Q: What does r2SCAN give for cubic copper(I) selenide (space group Pn-3m)?
A: The a-axis length is 5.177 Å, the ρ_calc is 4.932 g/cm³ and the mean nearest-neighbor separation is 2.242 Å.
As measured, Cu2Se (monoclinic) has a density of 6.84 g/cm³.

Q: What does PBEsol give for monoclinic CrAuTe4 (space group P2/m)?
A: The a-axis length is 5.392 Å, the unit-cell parameter b is 4.017 Å, the lattice constant c is 7.237 Å, the ρ_calc is 8.044 g/cm³, the mean nearest-neighbor separation is 2.684 Å and the interaxial angle β in the conventional cell is 90.00 degrees.
As measured, it has a = 5.49, b = 4.02, c = 7.37 Å (monoclinic P2/m, 300 K, powder XRD, on the paper's own axes).